Simulation summary

[r²SCAN] Mn₂AlB₂ MAB phase, +3% biaxial (001) strain at constant perpendicular cell length: density of states within about 0.2 eV of the Fermi level = 0.715 states/eV per atom, spin polarisation near the Fermi level = -46.67 %, largest spin moment on one atom = 2.279 μB, energy relative to the unstrained cell = 32.48 meV/atom, mean in-plane stress, positive in tension = -0.229 GPa [experiment: unstrained Mn2AlB2 (Cmmm): ordered moment 0.71 μB (for Mn, 1.6 K, neutron powder diffraction)]
[vdW-DF3-opt1] triclinic CsTaOBrF₃ [P1, No. 1]: volume = 22 Å³ per atom
[PBEsol] ZnCl2 [I-42d]: density = 2.909 g/cm³, mean distance to the nearest neighbour = 2.266 Å, mean distance from Zn to its 4 nearest neighbours = 2.266 Å [experiment: density 2.91 g/cm³ (α)]
[PET-OMat-S (machine-learned potential)] MgInAlTe4 [I-4], +2% uniaxial strain along [100]: volume = 35 Å³ per atom
[SevenNet-l3i5 (machine-learned potential)] MnCdZnO3 [P-3m1], on the lattice of MgCdZnO3: lowest optical phonon at the zone centre (negative if imaginary) = 53.98 cm⁻¹
[r²SCAN] tetragonal BaVNiP₂ [I4̄m2, No. 119], (110) biaxial strain, ε = +1.6% (remark: without LO-TO splitting): highest zone-center phonon frequency = 403 cm⁻¹
[AM05] monoclinic Cu₂ZnSnSeTe₃ [Cm, No. 8], (001) biaxial strain, ε = +1%: density of states within about 0.2 eV of the Fermi level = 0.089 states/eV per atom
[rev-vdW-DF2] tetragonal CsRbCd₂P₂ [P4mm, No. 99]: theoretical band gap = 0.4 eV
[rMS-RPBEl] tetragonal HfPtPdCu [I4̄m2, No. 119], (001) biaxial strain, ε = +0.8%: volume = 15 Å³ per atom
[PET-OMat-S+D3(BJ) (machine-learned potential)] rhombohedral GaS [R3̄m, No. 166] (remark: without LO-TO splitting): highest zone-center phonon frequency = 358 cm⁻¹ [experiment: GaS (3R rhombohedral R-3m): highest zone-centre phonon 362 cm⁻¹ (film, Raman)]
[PBEsol] trigonal K₃Ta₂BiO₉ [P3̄m1, No. 164], +2.25% biaxial (0001) strain at constant perpendicular cell length (remark: without LO-TO splitting): highest zone-center phonon frequency = 806 cm⁻¹
[MACE-MPA-0 (machine-learned potential)] BaRhZn2 [R-3m]: volume = 24 Å³ per atom
[r²SCAN] tetragonal K₂TeBr₆ [I4/m, No. 87], using the Rb₂TeBr₆ cell parameters: theoretical smallest direct gap = 2.635 eV
[r²SCAN] orthorhombic SrCu₃O₄ [Cmmm, No. 65], uniaxial strain ε = -0.5% along [010]: longest distance from Sr to its first shell of neighbours = 2.638 Å, mean transverse strain = 0.142 %
[PBEsol+D3(BJ)] orthorhombic CaZn₃O₄ [Amm2, No. 38]: volume = 13 Å³ per atom
[HSE06] BaLaTi2O6 [P4/mmm]: formation energy = -3.3 eV per atom
[HSE06] trigonal HfTiVN₃ [P3m1, No. 156]: elastic constant C33 = 499.6 GPa, elastic constant C44 = 205.3 GPa, Poisson's ratio (Hill average) = 0.247, longitudinal speed of sound in a polycrystal = 7.431 km/s, transverse speed of sound in a polycrystal = 4.307 km/s, elastic Debye temperature = 664.0 K
[WC] tetragonal Y₂AsN [P4/mmm, No. 123], at 2.5 GPa: theoretical band gap = 0.0 eV
[r²SCAN] SiGe3O8 [P-4], +2.4% biaxial strain in the (001) plane: volume = 16 Å³ per atom
[AM05] Ga2AlAsSb2 [P3m1] (remark: doubtful: it includes the strain energy of another functional's geometry): formation energy = -0.2 eV per atom
[r²SCAN] trigonal TlScCdF₆ [P312, No. 149]: lowest optical phonon at the zone centre (negative if imaginary) = 51.22 cm⁻¹
[PET-OMAD-S (machine-learned potential)] NaTaN2 [R-3m]: elastic constant C44 = 50.74 GPa, Poisson's ratio (Hill average) = 0.222, longitudinal speed of sound in a polycrystal = 5.653 km/s, transverse speed of sound in a polycrystal = 3.381 km/s, elastic Debye temperature = 488.7 K
[LAK] rhombohedral LaLuFe₂O₆ [R32, No. 155] (remark: doubtful: it includes the strain energy of another functional's geometry): formation energy = -2.8 eV per atom
[rVV10] WCr2O8 [P-3m1]: volume = 14 Å³ per atom